Crystal; Symmetry; Case; experiment; Method; Remark; Result
ReMoTe₄; #187; at a pressure of 2 GPa; -; rVV10; -; "DOS near EF (about ±0.2 eV) 0.585 states/eV per atom; electron spin polarization in an energy window around EF 26.32 %; largest atomic spin magnetic moment 0.447 μ_B"
ZnCuO₂; #156; -; -; PBEsol; -; "DOS near EF (about ±0.2 eV) 0.642 states/eV per atom; mean Fermi speed 2.207 10⁵ m/s"
GaB₂N₂As; #156; at a pressure of 7.5 GPa; -; PBEsol; -; DOS near EF (about ±0.2 eV) 0.064 states/eV per atom
BiAlCr₂; #4; under biaxial strain of +1% in the (001) plane; -; LDA; -; "DOS near EF (about ±0.2 eV) 1.096 states/eV per atom; electron spin polarization in an energy window around EF 31.07 %; largest atomic spin magnetic moment 0.923 μ_B; strain energy 1.633 meV atom⁻¹; direction-averaged in-plane stress σip (positive for tension) 1.849 GPa"
Mo₃W; #12; -; -; PBEsol; -; DOS near EF (about ±0.2 eV) 0.559 states/eV per atom
NiFe; #123; in the FePd lattice; unstrained Fe0.5Ni0.5 (alloy, Fm-3m): ordered moment = 2.54 μB (single crystal, for Fe, 300 K, disordered, neutron scattering); SCAN; -; "DOS near EF (about ±0.2 eV) 0.901 states/eV per atom; mean Fermi speed 4.073 10⁵ m/s; electron spin polarization in an energy window around EF -64.92 %; largest atomic spin magnetic moment 3.173 μ_B"
Re₂SSe₃; #156; -; -; PBE; -; DOS near EF (about ±0.2 eV) 0.722 states/eV per atom
HfSiGe₂; #6; -; -; LDA; doubtful; "DOS near EF (about ±0.2 eV) 0.656 states/eV per atom; mean Fermi speed 3.787 10⁵ m/s"
copper(II) sulphide; #216; -; -; PBE; -; "DOS near EF (about ±0.2 eV) 0.848 states/eV per atom; mean Fermi speed 4.779 10⁵ m/s"
WMnF₆; #148; under biaxial strain of +1.6% in the (0001) plane, other dimensions fixed; -; PW91; -; "DOS near EF (about ±0.2 eV) 0.820 states/eV per atom; electron spin polarization in an energy window around EF -100 %; largest atomic spin magnetic moment 4.569 μ_B"
V2Co3Cu3; C2/m; -; -; LDA; -; DOS near EF (about ±0.2 eV) 0.640 states/eV per atom
IrPtNi2Si4; Pm; +1% uniaxial strain along [001], other dimensions held; -; PBEsol; -; "DOS near EF (about ±0.2 eV) 0.275 states/eV per atom; strain energy 1.130 meV atom⁻¹; uniaxial tensile stress (negative in compression) 2.789 GPa"
TiGdGe; #139; under biaxial strain of -2% in the (001) plane; -; PBEsol; -; "DOS near EF (about ±0.2 eV) 0.987 states/eV per atom; electron spin polarization in an energy window around EF -12.77 %; largest atomic spin magnetic moment 7.029 μ_B; strain energy 9.244 meV atom⁻¹; direction-averaged in-plane stress σip (positive for tension) -3.344 GPa"
Pd₂SeTe; -; isolated sheet, in the Mn₂SeTe lattice; -; PBEsol; -; DOS near EF (about ±0.2 eV) 0.880 states/eV per atom
Hf4ZrN5; R-3m; +1% biaxial strain in the (010) plane; -; PBEsol; -; "DOS near EF (about ±0.2 eV) 0.310 states/eV per atom; strain energy 3.887 meV atom⁻¹; direction-averaged in-plane stress σip (positive for tension) 5.331 GPa"
Hf₂SSe₂Te; #156; [112̄0], [0001] shear strain component = +1.12%; -; PBE; doubtful; DOS near EF (about ±0.2 eV) 0.142 states/eV per atom
Pd₂Co₂SiGe; #156; -; -; PBE+rVV10L; -; DOS near EF (about ±0.2 eV) 0.654 states/eV per atom
MoNbN₂; #164; -; -; PBEsol; -; "DOS near EF (about ±0.2 eV) 0.382 states/eV per atom; mean Fermi speed 6.198 10⁵ m/s"
WNb₂CN₂; #156; -; -; PW91; -; DOS near EF (about ±0.2 eV) 0.195 states/eV per atom
Sr₂SbVO₆; #123; -; -; r2SCAN+rVV10; -; "DOS near EF (about ±0.2 eV) 0.235 states/eV per atom; electron spin polarization in an energy window around EF 81.65 %; largest atomic spin magnetic moment 1.579 μ_B"
rock-salt indium mononitride; -; uniaxially strained by +1.5% along [001], zero transverse strain; -; PBEsol; -; "DOS near EF (about ±0.2 eV) 0.039 states/eV per atom; strain energy 2.189 meV atom⁻¹; uniaxial tensile stress (negative in compression) 3.925 GPa"
lanthanum iron oxide; #221; at a pressure of 3 GPa; LaFeO3 (orthorhombic perovskite, Pnma) at ambient pressure: ordered moment = 3.9 μB (for Fe); LDA; -; "DOS near EF (about ±0.2 eV) 0.433 states/eV per atom; electron spin polarization in an energy window around EF -56.26 %; largest atomic spin magnetic moment 2.663 μ_B"
MoHfN₂; #164; -; -; PW91; doubtful; DOS near EF (about ±0.2 eV) 0.284 states/eV per atom
Ti2Mo2CN3; P3m1; -; -; rev-vdW-DF2; doubtful; "DOS near EF (about ±0.2 eV) 0.635 states/eV per atom; electron spin polarization in an energy window around EF -10.75 %; largest atomic spin magnetic moment 0.381 μ_B"
C15 Bi₂Rb; -; in the CsBi₂ lattice; -; PBE; doubtful: the k-mesh, or the interpolation on it, may be too coarse; DOS near EF (about ±0.2 eV) 0.670 states/eV per atom
AlTi₄GeC₂; #187; -; -; LDA; -; DOS near EF (about ±0.2 eV) 0.381 states/eV per atom
FeB-type NiY; -; -; -; rSCAN; -; DOS near EF (about ±0.2 eV) 0.700 states/eV per atom
Al₂In₂N₃Sb; #156; at a pressure of 1 GPa; -; LDA; -; DOS near EF (about ±0.2 eV) 0.152 states/eV per atom
CaZrPd4Sb2; R-3m; at 2 GPa; -; PBEsol; -; DOS near EF (about ±0.2 eV) 0.250 states/eV per atom
BiTlSSe; #123; -; -; r2SCAN; doubtful; "DOS near EF (about ±0.2 eV) 0.383 states/eV per atom; mean Fermi speed 4.395 10⁵ m/s"
Sn₂CO; #166; -; -; PBEsol; -; "DOS near EF (about ±0.2 eV) 0.386 states/eV per atom; mean Fermi speed 6.163 10⁵ m/s"
PdPt₃Ge₂Si₂; #6; ε_[100] = +0.8%, uniaxial; -; PBEsol; -; "DOS near EF (about ±0.2 eV) 0.247 states/eV per atom; strain energy 0.439 meV atom⁻¹; uniaxial tensile stress (negative in compression) 1.218 GPa"